formula  symmetry  system  method  volume [Å³ per atom]  experiment
hexagonal Pt₂Ge  P6₃/mmc  -  DFT-PBEsol  15.3  -
orthorhombic BiSbO₄  Cmmm  -  DFT-PBEsol  14.3  BiSbO4 (C2/c): volume 12.86 Å³/atom (293 K, diffraction)
hexagonal LiH  P6₃/mmc  -  DFT-PBE  9.3  LiH (Fm-3m): volume 8.16 Å³/atom (diffraction)
awaruite (FeNi₃)  -  -  DFT-PBEsol  10.6  volume 11.14 Å³/atom (diffraction)
trigonal ordered Ge₀.₂₅Si₀.₇₅O₂  P321  -  DFT-PBEsol  16.3  -
monoclinic Sn₃CdHgSe₅  Cm  -  PET-MAD-S 1.6 (machine-learned potential)  26.0  -
orthorhombic ZrHf₂NbN₄  Cmmm  +1.2% uniaxial strain along [010]  DFT-PBE  11.6  -
hexagonal BN  P6̄m2  -  r²SCAN+rVV10  8.7  BN (F-43m): volume 5.91 Å³/atom (diffraction)
trigonal Ge₂Ga₂Te₅  P3̄m1  +1.6% biaxial strain in the (0001) plane  rev-vdW-DF2  27.4  -
B2 CdAg  -  -  DFT-PBE  18.9  volume 18.46 Å³/atom (diffraction)
monoclinic In₃Al₂P₃As₂  Cm  +1.5% biaxial strain in the (001) plane  DFT-PBEsol  24.6  -
CoPt2NiGe4  Pm  -0.8% uniaxial strain along [100]  DFT (r2SCAN)  14.7  -
rock-salt HgS  Fm-3m  at 6 GPa  PET-OMat-S (machine-learned potential)  20.1  HgS (F-43m) at ambient pressure: volume 25.05 Å³/atom (diffraction)
rock-salt MgSe  -  +2.4% biaxial strain in the (111) plane  DFT-PBEsol  20.9  -
CoPd2Fe  Cm  -  DFT-PBE  13.6  -
InBP2  P-4m2  -  DFT (r2SCAN)  17.8  -
cubic ScTi₃N₄  Pm3̄m  -  PET-OMAD-S (machine-learned potential)  9.7  -
hexagonal CaZrAg₂Pb₂  P6̄2m  at 4 GPa  DFT-PBE  23.0  -
tetragonal HfVO₄  P4/mmm  -  PET-OMat-S (machine-learned potential)  10.1  -
Cu  Fm-3m  at 12 GPa  LAK  11.3  Cu (Fm-3m) at ambient pressure: volume 11.81 Å³/atom (diffraction)
monoclinic Hf₄SnO₁₀  C2/m  -  DFT-PBEsol  10.6  -
hexagonal Ta₂Mo₃C₅  P6̄m2  -  DFT-PBEsol  10.6  -
orthorhombic ordered Mo₀.₇₅W₀.₂₅S₂  Imm2  -  optB88-vdW  18.5  -
orthorhombic SnO₂  Pbca  -  PET-OMat-S (machine-learned potential)  13.2  SnO2 (P42/mnm): volume 11.92 Å³/atom (diffraction)
hexagonal AgRu  P6̄m2  -  DFT-PBE  15.7  -
monoclinic CdZn₅O₆  Cm  +0.8% biaxial strain in the (100) plane  AM05  12.6  -
zinc-blende CuCl  F-43m  -  DFT-PBEsol  18.6  volume 19.90 Å³/atom (diffraction)
monoclinic Al₅BN₃P₃  Cm  at 3 GPa  DFT (LDA)  13.2  -
Pb6SSe5  C2/m  at 4 GPa  GFN1-xTB (tight binding)  24.5  -
trigonal Ge₂SbGaTe₅  P3m1  -  DFT (LDA)  26.7  -
monoclinic ordered Bi₂Se₁.₅Te₁.₅  Pm  -  GFN1-xTB (tight binding)  27.2  -
monoclinic CoNi₃Mn₄O₁₂  C2/m  -  PBE+U  9.7  -